{"compound": "alpha-zirconium", "system": "-2.4% (0001) biaxial strain", "method": "ADP (force field)", "energy relative to the unstrained cell [meV/atom]": 17.74, "mean in-plane stress, positive in tension [GPa]": -4.965}
{"compound": "Ruddlesden-Popper strontium orthostannate", "space_group": "#139", "system": "+1% (001) biaxial strain", "method": "CHGNet 0.3.0 (machine-learned potential)", "volume [Å³/atom]": 16}
{"compound": "HfZrTi2N4", "space_group": "Pmmm", "system": "+1.6% biaxial strain in the (010) plane, other dimensions held", "method": "r²SCAN", "theoretical band gap [eV]": 0.0}
{"compound": "ordered In0.1Ga0.1Al0.8As", "space_group": "#8", "system": "+2% (100) biaxial strain", "method": "GGA-PBE", "lattice constant a [Å]": 21.05, "lattice constant b [Å]": 4.176, "lattice constant c [Å]": 11.77, "density [g/cm³]": 3.845, "mean distance to the nearest neighbour [Å]": 2.499, "shortest distance from As to its first shell of neighbours [Å]": 2.468}
{"compound": "AlSb", "space_group": "F-43m", "method": "PW91", "volume [Å³/atom]": 31, "experiment": "volume = 28.86 Å³/atom (diffraction)"}
{"compound": "thiogallate-type cadmium thioaluminate", "system": "4 GPa", "method": "GGA-PBEsol", "lattice constant a [Å]": 5.363, "lattice constant c [Å]": 9.912, "density [g/cm³]": 3.432, "mean distance to the nearest neighbour [Å]": 2.273, "shortest distance from S to its first shell of neighbours [Å]": 2.237, "longest distance from S to its first shell of neighbours [Å]": 2.481, "experiment": "CdAl2S4 (I-4) at ambient pressure: a = 5.552, c = 10.103 Å (diffraction); CdAl2S4 (thiogallate, I-4) at ambient pressure: density = 3.06 g/cm³"}
{"compound": "PbSi2N4", "space_group": "#6", "method": "GFN1-xTB (tight binding)", "shear modulus (Hill average) [GPa]": 56.92, "Young's modulus (Hill average) [GPa]": 147.9}
{"compound": "MoReS4", "system": "2D form, +0.8% in-plane biaxial strain", "method": "GGA-PBE", "work function [eV]": 4.4}
{"compound": "InGa2Sb3", "space_group": "#44", "method": "rev-vdW-DF2", "energy of formation [eV/atom]": -0.1}
{"compound": "ZrMoN2", "space_group": "#166", "method": "GGA-PBE", "volume [Å³/atom]": 11}
{"compound": "Ba2ZrTiO6", "space_group": "Fm-3m", "system": "+0.5% uniaxial strain along [110]", "method": "GGA-PBEsol", "lowest optical phonon at the zone centre (negative if imaginary) [cm⁻¹]": 106.3}
{"compound": "FeCo2Si", "space_group": "#225", "method": "MACE-MPA-0 (machine-learned potential)", "volume [Å³/atom]": 11}
{"compound": "Pb2HfNbO6", "space_group": "#225", "method": "GGA-PBEsol", "volume [Å³/atom]": 14}
{"compound": "titanium", "space_group": "#191", "system": "-0.8% (11-20) biaxial strain", "method": "GGA-PBE", "density of states within about 0.2 eV of the Fermi level [states/eV per atom]": 0.989, "energy relative to the unstrained cell [meV/atom]": 1.507, "mean in-plane stress, positive in tension [GPa]": -1.835}
{"compound": "RePt3SSe7", "space_group": "#156", "method": "rev-vdW-DF2", "volume [Å³/atom]": 21}
{"compound": "AlGaN2", "space_group": "P3m1", "system": "-2% biaxial strain in the (11-20) plane", "method": "PET-MAD-S 1.6 (machine-learned potential)", "remark": "without LO-TO splitting", "top optical phonon [cm-1]": 742}
{"compound": "Hf4TiCN4", "space_group": "#160", "method": "SevenNet-l3i5 (machine-learned potential)", "volume [Å³/atom]": 11}
{"compound": "ordered ZnS0.5Se0.5", "space_group": "#156", "system": "1.5 GPa", "method": "GGA-PBEsol", "volume [Å³/atom]": 20}
{"compound": "iridium oxide", "system": "2D form, +2% in-plane biaxial strain", "method": "LDA", "remark": "without LO-TO splitting", "top optical phonon [cm-1]": 564}
{"compound": "Hf6CoNi3Si6", "space_group": "Cm", "system": "-1.5% biaxial strain in the (001) plane", "method": "PW91", "density of states within about 0.4 eV of the Fermi level [states/eV per atom]": 0.541}
{"compound": "wurtzite cadmium selenide", "method": "GGA-PBE", "theoretical smallest direct gap [eV]": 0.519, "experiment": "band gap = 1.74 eV (300 K)"}
{"compound": "cubic boron arsenide", "method": "GGA-PBEsol", "theoretical band gap [eV]": 1.1, "experiment": "band gap = 1.82 eV (cubic (zinc blende), single crystal, 300 K, UV-visible absorption)"}
{"compound": "HfSiO4", "space_group": "F-43m", "method": "GGA-PBE", "lowest optical phonon at the zone centre (negative if imaginary) [cm⁻¹]": 51.90, "mean electronic relative permittivity": 2.233, "long-wavelength refractive index (mean over directions)": 1.494, "birefringence (extraordinary less ordinary index)": 0.000, "experiment": "HfSiO4 (phase not stated): electronic permittivity = 3.8"}
{"compound": "simple cubic bismuth", "method": "PBEsol+D3(BJ)", "volume [Å³/atom]": 32, "experiment": "Bi (R-3m): volume = 35.39 Å³/atom (diffraction)"}